Calculated properties

crystal, space group, case, measured, functional, remark, result
Ag₂GeS₃, Cmc2₁, -, band gap 1.98 eV (optical absorption edge), DFT (r2SCAN), -, calculated largest spacing between adjacent energy levels near the Fermi level 0.936 eV; calculated E_LUMO − E_HOMO 0.936 eV
Ba₃NiO₄, R-3c, "substitutional As impurity at the O site (next to 1 Ni), 1/16 substitution", -, DFT (r2SCAN), -, calculated largest spacing between adjacent energy levels near the Fermi level 0.425 eV; calculated E_LUMO − E_HOMO 0.425 eV
In₂P₂Ra, P6₃/mmc, "substitutional Cd impurity at the In site, 1/12 substitution", -, CAM-B3LYP, -, calculated largest spacing between adjacent energy levels near the Fermi level 0.809 eV; calculated E_LUMO − E_HOMO 0.000 eV
PbS₂Sn, R-3m, "substitutional Al impurity at the Sn site, 1/7 substitution", undoped PbS2Sn (Pnma): optical gap 1.05 eV, r2SCAN+rVV10, -, calculated largest spacing between adjacent energy levels near the Fermi level 0.469 eV; calculated E_LUMO − E_HOMO 0.000 eV
Al₅Ga₂InN₈, Pmm2, "neutral Al vacancy defect (site 4 of 4), 32-atom simulation cell", -, AM05, -, calculated largest spacing between adjacent energy levels near the Fermi level 1.646 eV; calculated E_LUMO − E_HOMO 0.000 eV
orthorhombic LaGaO3, Pnma, "Hg substituting for Ga, 1 in 8", undoped LaGaO3 (Pnma): band gap 4.4 eV, DD-r2SCANH, -, calculated largest spacing between adjacent energy levels near the Fermi level 3.142 eV; calculated E_LUMO − E_HOMO 1.875 eV; net magnetic moment of the simulation cell (spin only) 1 Bohr magnetons; largest local magnetic moment (spin contribution) 0.271 Bohr magnetons
Ge₂Si₄Sn, Imm2, -, -, optB88-vdW, -, calculated largest spacing between adjacent energy levels near the Fermi level 0.233 eV; calculated E_LUMO − E_HOMO 0.233 eV
ordered Cs₀.₆Li₀.₄Br, Cm, "substitutional I impurity at the Br site (3-fold site), 1/15 substitution", -, evGW0@PBEsol, -, calculated largest spacing between adjacent energy levels near the Fermi level 6.143 eV; calculated E_LUMO − E_HOMO 6.143 eV
Al₃As₂P, Pm, "neutral P antisite on the Al site (site 3 of 6), 48-atom simulation cell", -, DFT (PBEsol), -, calculated largest spacing between adjacent energy levels near the Fermi level 0.796 eV; calculated E_LUMO − E_HOMO 0.033 eV
Br₂ITl, P6₃/mmc, "substitutional S impurity at the I site, 1/8 substitution", -, HSE06+SOC, "doubtful: differences from other cells or methods may come from unequal k-meshes, smearings or other settings", calculated largest spacing between adjacent energy levels near the Fermi level 1.426 eV; calculated E_LUMO − E_HOMO 1.426 eV
In₆S₂Se₃Te, -, "substitutional Cl impurity at the Se site (site 1 of 3) in a sheet, 16.7% Cl-doped", -, BLYP+D3(BJ), -, calculated largest spacing between adjacent energy levels near the Fermi level 1.400 eV; calculated E_LUMO − E_HOMO 0.000 eV
lithium niobate-type zinc metagermanate, -, "substitutional Se impurity at the Zn site, 1/8 substitution", -, hybrid DFT (HSE06), -, calculated largest spacing between adjacent energy levels near the Fermi level 1.936 eV; calculated E_LUMO − E_HOMO 1.306 eV
CsKAgSb, P21/m, -, -, CAM-B3LYP, -, calculated largest spacing between adjacent energy levels near the Fermi level 4.064 eV; calculated E_LUMO − E_HOMO 4.064 eV
CdSe₆Sn₅, C2/m, "neutral Se antisite on the Sn site (site 3 of 3), 36-atom simulation cell", -, DFT-LDA, -, calculated largest spacing between adjacent energy levels near the Fermi level 0.339 eV; calculated E_LUMO − E_HOMO 0.000 eV
CaF₅Mn, C2/c, "substitutional Sn impurity at the Mn site, 1/4 substitution", -, DFT (PBEsol), not the ground state, calculated largest spacing between adjacent energy levels near the Fermi level 0.904 eV; calculated E_LUMO − E_HOMO 0.000 eV
BaMo2F8, Immm, "neutral F vacancy (site 1 of 3), 33-atom cell", -, hybrid DFT (HSE06), not the ground state, calculated largest spacing between adjacent energy levels near the Fermi level 2.462 eV; calculated E_LUMO − E_HOMO 2.462 eV; net magnetic moment of the simulation cell (spin only) 19 Bohr magnetons; largest local magnetic moment (spin contribution) 2.058 Bohr magnetons
BaSnO3, R-3, -, BaSnO3 (Pm-3m): band gap 3.0 eV, DFT (r2SCAN), -, calculated largest spacing between adjacent energy levels near the Fermi level 3.482 eV; calculated E_LUMO − E_HOMO 3.482 eV
Cd2Zn4S5Se, Cm, -, -, r2SCAN+D3(BJ), -, calculated largest spacing between adjacent energy levels near the Fermi level 1.791 eV; calculated E_LUMO − E_HOMO 1.791 eV
O₇Si₂SnZn, C2/c, "substitutional Cd impurity at the Zn site, 1/4 substitution", -, GW (G0W0 from r2SCAN), -, calculated largest spacing between adjacent energy levels near the Fermi level 5.417 eV; calculated E_LUMO − E_HOMO 5.417 eV
CdZn7SeTe7, P1, -, -, GW (G0W0 from PBE), -, calculated largest spacing between adjacent energy levels near the Fermi level 1.669 eV; calculated E_LUMO − E_HOMO 1.669 eV
Mg2HgZnTe4, Pm, "Bi substituting for Te (next to 1 Hg, 1 Mg and 2 Zn), 1 in 16", -, LAK, -, calculated largest spacing between adjacent energy levels near the Fermi level 0.776 eV; calculated E_LUMO − E_HOMO 0.000 eV
Ge₂HfO₈Ti, Cm, -, -, OFR2, -, calculated largest spacing between adjacent energy levels near the Fermi level 3.014 eV; calculated E_LUMO − E_HOMO 3.014 eV
Hf₂S₄Se₂Zr, P3m1, "substitutional Br impurity at the Se site (next to 3 Hf), 1/8 substitution", -, BEEF-vdW, doubtful, calculated largest spacing between adjacent energy levels near the Fermi level 0.401 eV
thallic phosphate, Cmcm, -, -, hybrid DFT (HSE06), -, calculated largest spacing between adjacent energy levels near the Fermi level 2.557 eV; calculated E_LUMO − E_HOMO 2.557 eV
H₃ILiN, P2₁, "substitutional Ni impurity at the Li site, 1/12 substitution", -, r2SCAN+D3(BJ), -, calculated largest spacing between adjacent energy levels near the Fermi level 1.224 eV; calculated E_LUMO − E_HOMO 1.224 eV
AgCNO, P2₁/m, "substitutional Se impurity at the Ag site, 1/8 substitution", -, rVV10, -, calculated largest spacing between adjacent energy levels near the Fermi level 2.084 eV; calculated E_LUMO − E_HOMO 0.000 eV
CsHg2GaTe4, I222, "Sb substituting for Te, 1 in 16", -, hybrid DFT (HSE06), -, calculated largest spacing between adjacent energy levels near the Fermi level 1.104 eV; calculated E_LUMO − E_HOMO 0.000 eV
AtLaO, -, "neutral O vacancy defect in a sheet, 24-atom simulation cell", -, hybrid DFT (HSE06), -, calculated largest spacing between adjacent energy levels near the Fermi level 2.421 eV; calculated E_LUMO − E_HOMO 1.750 eV
K₂P₃, Fddd, "neutral P vacancy defect (site 1 of 2), 40-atom simulation cell", -, GW (G0W0 from r2SCAN), doubtful, calculated largest spacing between adjacent energy levels near the Fermi level 1.457 eV
MgO₁₆W₄Zn₃, P2, "substitutional N impurity at the O site (site 8 of 8), 1/32 substitution", -, hybrid DFT (HSE06), -, calculated largest spacing between adjacent energy levels near the Fermi level 2.167 eV; calculated E_LUMO − E_HOMO 2.167 eV; net magnetic moment of the simulation cell (spin only) 1 Bohr magnetons; largest local magnetic moment (spin contribution) 0.649 Bohr magnetons
Ca₄NiO₆, R-3c, -, -, DD-RSH-CAM, -, calculated largest spacing between adjacent energy levels near the Fermi level 4.474 eV; calculated E_LUMO − E_HOMO 4.474 eV
powellite (calcium molybdenum oxide), -, "substitutional Pb impurity at the Mo site, 1/8 substitution", "undoped CaMoO4 (tetragonal scheelite, I41/a): band gap 3.79 eV (powder, UV-vis diffuse reflectance)", hybrid DFT (HSE06), -, calculated largest spacing between adjacent energy levels near the Fermi level 2.144 eV; calculated E_LUMO − E_HOMO 0.478 eV; net magnetic moment of the simulation cell (spin only) 2 Bohr magnetons; largest local magnetic moment (spin contribution) 0.690 Bohr magnetons